Calculated properties

In the lab, unstrained NbC (Fm-3m) shows a Poisson's ratio of 0.22 (experiment of Brown et al. 1966) and a Debye temperature of 790 K (calorimetric, T³ term of the low-temperature heat capacity). In the lab, unstrained NbC (rock salt, Fm-3m) shows a C44 of 150 GPa (single crystal). According to GGA-PBEsol, NbC (niobium carbide) (Fm3̄m) (lattice fixed to that of HfC) has an elastic tensor component C44 of 150.9 GPa, a ν (Hill average) of 0.184, a polycrystalline longitudinal elastic wave velocity vl of 7.635 km/s, a S-wave velocity of the polycrystalline material of 4.752 km/s and a θD from the mean sound velocity of 677.2 K.